Compound, Symmetry, System, Method, Remark, Calculated band-gap energy [eV], experimental value
Sr2PtZn intermetallic, P21/m, "(100) surface plane, thickness t = 11.5 Å", PBEsol, -, 0.00, -
D03 Ta3W, Fm-3m, "(110) surface plane, thickness t = 4.6 Å", HSE12, -, 0.00, -
Fe4PtNi intermetallic, Pmmm, -, HSE06, -, 0.00, -
Mo2Ru5 intermetallic, R-3m, -, PBEsol, -, 0.00, -
U2Ir2In, P4/mbm, -, HSE06, -, 0.00, -
Hf3Zn2In intermetallic, -, "(101) slab, ~12 Å thick ({301} of the parent tetragonal lattice)", HSEsol, -, 0.00, -
TaWSe4, Pmma, -, HISS, -, 0.00, -
Sn2Pb2SeTe3, Cm, -, PBE0, doubtful, 1.08, -
digallium pentatelluride (Ga2Te5), Cmc21, -, HSE06+D3, -, 1.30, "Ga2Te5 (I4/m): smallest direct gap = 1.36 eV (film, optical absorption corrected for scattering)"
tin platinum oxide SnPtO4, I41md, "(110) surface plane, thickness t = 11.6 Å", LDA, doubtful: the gap is so narrow that the bands may be crossed or inverted, 0.12, -
PdAu3In intermetallic, Cmcm, "(001) surface plane, thickness t = 7.9 Å", HSE06, -, 0.00, -
indium aluminum phosphide In2AlP3, Cm, "(010) surface plane, thickness t = 18.3 Å", HSE12, -, 2.01, -